{"compound": "β-bismuth(I) iodide", "lab value": "band gap = 0.12 eV (at 316 K, by angle-resolved photoemission, on a single crystal), band gap = 0.09 eV (ARPES)", "method": "HSE06", "calculated least direct gap [eV]": 1.25, "calculated band gap with spin-orbit coupling [eV]": 0.00}
{"compound": "BiBr6Li2Tl", "space_group": "R-3", "method": "HSE06", "calculated least direct gap [eV]": 3.50, "calculated band gap with spin-orbit coupling [eV]": 2.44, "calculated least direct gap with spin-orbit coupling [eV]": 2.44}
{"compound": "CaSeO3 (calcium selenite)", "space_group": "P2_1/m", "method": "r2SCAN", "calculated least direct gap [eV]": 3.91}
{"compound": "Br6K2LiU", "space_group": "Fm-3m", "method": "HSE06", "calculated least direct gap [eV]": 2.65}
{"compound": "TlSr3RhO6", "space_group": "R-3c", "method": "HSE06", "calculated least direct gap [eV]": 2.05, "calculated band gap with spin-orbit coupling [eV]": 1.91, "calculated least direct gap with spin-orbit coupling [eV]": 1.98}
{"compound": "ordered Rb0.5K0.5AgBr2", "space_group": "I222", "method": "HSE06", "calculated least direct gap [eV]": 3.37, "calculated band gap with spin-orbit coupling [eV]": 2.57}
{"compound": "As2Cs2InRb", "space_group": "Ibam", "method": "HSE06", "calculated least direct gap [eV]": 1.27, "calculated band gap with spin-orbit coupling [eV]": 1.24}
{"compound": "CaCl6CsY", "space_group": "P312", "method": "r²SCAN+rVV10", "calculated least direct gap [eV]": 6.01}